## TaWIr10 (C2/m)
DFT-r2SCAN results
lowest optical phonon at the zone centre (negative if imaginary): 91.58 cm⁻¹

## AgIn2PSe2 (I-4m2), ε_biax = +1% in the (001) plane, all other strains zero
optPBE-vdW results
remark: without LO-TO splitting
top optical phonon: 284 cm⁻¹

## CaLa2Zn (P4/mmm), under biaxial strain of -0.8% in the (100) plane
r2SCAN+SOC results
volume: 34 Å³ per atom

## RuCu8 (I4/mmm), P = 6 GPa
DFT-PBEsol results
volume: 11 Å³ per atom

## HfCoGe (P4/nmm)
AM05 results
density of states within about 0.2 eV of the Fermi level: 0.827 states/eV per atom

## Ti2RuRh (Fm-3m)
DFT-r2SCAN results
volume: 15 Å³ per atom

## Ca2LaSi6 (P6/mmm)
DFT-r2SCAN results
volume: 21 Å³ per atom

## HfNbV4 (F-43m)
DFT-PBEsol results
remark: without LO-TO splitting
top optical phonon: 318 cm⁻¹

## K2LiScI2Br4 (I4/m)
DFT (LDA) results
remark: doubtful: it includes the strain energy of another functional's geometry
energy of formation: -1.9 eV per atom

## TiHfCu2Ge4 (P4mm)
DFT-r2SCAN results
resistivity at 300 K: 28 μΩ cm

## Pt2Te (P63/mmc)
HISS results
density of states within about 0.2 eV of the Fermi level: 0.361 states/eV per atom

## CuAgHgGeSe3Te (P1)
PET-OMAD-S (machine-learned potential) results
energy of formation: -0.2 eV per atom

## ordered NaCl0.75Br0.25 (Pm-3m)
r2SCAN+D3(BJ) results
volume: 23 Å³ per atom

## CdHgS2 (R3m)
PET-OMat-S (machine-learned potential) results
remark: without LO-TO splitting
top optical phonon: 277 cm⁻¹

## ScAl3Ga2N6 (P3m1)
DFT-HSE06 results
calculated smallest direct gap: 4.336 eV

## SrVF6 (R-3m), cell parameters taken from BaVF6
WC results
largest spin moment on one atom: 0.942 μB

## TiCu3 (Pm-3m)
DFT-HSE06 results
net moment: 0.6 μB per atom

## NaHg2GaS4 (I-42m)
r2SCAN+D3(BJ)+SOC results
volume: 24 Å³ per atom

## SrP4 (P21/c)
DFT-HSE06 results
calculated band gap: 0.9 eV

## Ti4MoWAl6 (C2/m), -0.8% uniaxial strain along [010]
DFT-PBEsol results
lowest optical phonon at the zone centre (negative if imaginary): 119.4 cm⁻¹

## Mg2AgAlSe4 (I-42m), under biaxial strain of +2.4% in the (001) plane
TPSS results
energy relative to the unstrained cell: 3.859 meV/atom
mean in-plane stress, positive in tension: 0.976 GPa

## AlSb, P = 2 GPa
DFT-PBEsol results
remark: without LO-TO splitting
top optical phonon: 324 cm⁻¹
measured: AlSb (F-43m) at ambient pressure: highest zone-centre phonon 319 cm⁻¹ (infrared reststrahlen reflectivity)

## BeAg2SnTe4 (I-42m)
DFT-HSE06 results
lowest optical phonon at the zone centre (negative if imaginary): 42.26 cm⁻¹

## BaTe (Pm-3m), -0.5% biaxial strain in the (001) plane
DFT (LDA) results
calculated smallest direct gap: 0.899 eV

## BaTiO3 (Amm2), +1.5% shear strain between [010] and [001]
DFT-r2SCAN results
calculated smallest direct gap: 3.063 eV
measured: unstrained BaTiO3 (tetragonal, P4mm): smallest direct gap 3.05 eV (single crystal, 298 K, from k^2 extrapolation, optical absorption edge)

## CdSnGeO4 (Pmc21)
DFT-r2SCAN results
hole mass (harmonic mean over directions): 0.847 m_e

## InAu2Sb (Pm)
DFT-HSE06 results
remark: doubtful: it relaxed to a cell whose proportions differ from the given one's by over 8%
density of states within about 0.2 eV of the Fermi level: 0.324 states/eV per atom
mean Fermi velocity: 10.24 10⁵ m/s

## VMoPd (P4/nmm)
DFT-HSE06 results
energy of formation: -0.2 eV per atom

## Ta2AuZn (P4/mmm)
DFT (LDA) results
density of states within about 0.2 eV of the Fermi level: 0.539 states/eV per atom
mean Fermi velocity: 5.516 10⁵ m/s

## KAgO2 (Pmmm)
DFT-HSE06 results
calculated smallest direct gap: 2.841 eV

## WMoO6 (R3m)
DFT-HSE06 results
calculated band gap: 3.5 eV

## CsKAuCl (R3m)
DFT-r2SCAN results
volume: 39 Å³ per atom